orthorhombic lanthanum yttrium oxide
functional: r2SCAN
theoretical band gap E_g: 4.97 eV

CdZn3W4O16 (P2)
functional: PBE0-1/3+SOC
theoretical band gap E_g: 5.89 eV

Cu1 Ga2 Sn1 Sr1 (Imm2, orthorhombic)
functional: HISS
theoretical band gap E_g: 0.00 eV

Al3 In1 Sb4 (P4̄3m, cubic)
functional: DD-PBE0
theoretical band gap E_g: 1.17 eV

Ba2 O6 Pb1 Zr1 (I4/m, tetragonal)
functional: PBEsol
theoretical band gap E_g: 2.19 eV

Au2 Ge1 Si1 Zn4 (P6̄m2, hexagonal)
functional: LDA
theoretical band gap E_g: 0.00 eV

CuZn3 (I4/mmm)
functional: HSE06
theoretical band gap E_g: 0.00 eV

Heusler ZrPd₂Al (Fm3̄m, cubic), +3% biaxial strain in the (001) plane
functional: v2-sregTM
theoretical band gap E_g: 0.00 eV
measured: unstrained ZrPd2Al (Heusler, Fm-3m): band gap 0 eV (a metal, no gap)

nickel digermanide (Fm3̄m, cubic), on the lattice of NiSi2
functional: PBEsol
theoretical band gap E_g: 0.00 eV

Ca2 Hf1 N4 V1 (P2/m, monoclinic), on the lattice of Ca2HfTaN4
functional: HSE06
remark: doubtful: the cells may be in different spin or electronic states, so their differences needn't come from the stated change
theoretical band gap E_g: 0.70 eV

Cd1 F6 K1 Y1 (P312, trigonal)
functional: AM05
theoretical band gap E_g: 5.23 eV

monoclinic copper germanium sulfide, +0.8% uniaxial strain along [001]
functional: HISS
theoretical band gap E_g: 1.97 eV
measured: unstrained Cu2GeS3 (Cc): band gap 1.59 eV (exciton photoluminescence)

Al1 As4 Ga1 In2 (Cm, monoclinic)
functional: GW (G0W0 from HSE06)
theoretical band gap E_g: 1.14 eV

Cd1 S2 Sn1 (C2/m, monoclinic), +2.4% biaxial strain in the (001) plane
functional: r2SCAN
remark: doubtful: the gap is so narrow that the bands may be crossed or inverted
theoretical band gap E_g: 0.03 eV

Ag2 Br6 Ca1 Pb1 (R3, rhombohedral)
functional: DD-r²SCANH
theoretical band gap E_g: 4.76 eV

CrB-type nickel monoboride, -4.5% uniaxial strain along [010], other dimensions held
functional: HISS
theoretical band gap E_g: 0.00 eV
measured: unstrained NiB (Cmcm): band gap 0 eV (metallic, no gap)

Pt2S2SeTe (P1)
functional: HISS
theoretical band gap E_g: 0.00 eV

Au1 Ge2 In1 La1 (I4̄m2, tetragonal)
functional: HSE12
theoretical band gap E_g: 0.00 eV

scheelite zirconium germanate
functional: HSE06
theoretical band gap E_g: 5.83 eV

ScPtNiZn (I-4m2)
functional: SCAN+rVV10
theoretical band gap E_g: 0.00 eV

Mo1 S2 Se2 Sn1 (P6̄m2, hexagonal)
functional: HSE06
theoretical band gap E_g: 0.47 eV

Cr1 Mo1 Ru1 Zr1 (P4mm, tetragonal)
functional: PBEsol
theoretical band gap E_g: 0.00 eV

S4 Te1 Zn5 (P3m1, trigonal)
functional: HSE12s
theoretical band gap E_g: 1.15 eV

Bi1 Cu1 O1 Se1 (P4/nmm, tetragonal), at 12 GPa
functional: HSE06
theoretical band gap E_g: 1.51 eV
measured: Bi1 Cu1 O1 Se1 (ZrSiCuAs type, P4/nmm) at ambient pressure: band gap 0.8 eV (indirect)

S2 Se4 Sn2 Ti1 (P3̄m1, trigonal), +3% biaxial strain in the (0001) plane
functional: LDA (VWN)
remark: doubtful: the gap is so narrow that the bands may be crossed or inverted
theoretical band gap E_g: 0.09 eV

BeZn3S4 (P-43m), +0.8% uniaxial strain along [001]
functional: LDA
theoretical band gap E_g: 2.81 eV

O9 Si4 Sn1 (C2, monoclinic)
functional: vdW-DF2
theoretical band gap E_g: 3.08 eV

K2 O6 Te1 Zr1 (Fm3̄m, cubic)
functional: LDA+U
theoretical band gap E_g: 2.56 eV

B2 VRu (Pm3̄m, cubic)
functional: r²SCAN+rVV10
theoretical band gap E_g: 0.00 eV
measured: band gap 0 eV (CsCl type, a metal, no gap)

BaAu2Ga2 (I4/mmm), +1.5% uniaxial strain along [001]
functional: HSE12
theoretical band gap E_g: 0.00 eV

Ti2TaSi3 (Pmmm)
functional: PBEsol+DMFT
theoretical band gap E_g: 0.00 eV

As1 Ba1 P1 (P2₁/m, monoclinic)
functional: BEEF-vdW
theoretical band gap E_g: 0.00 eV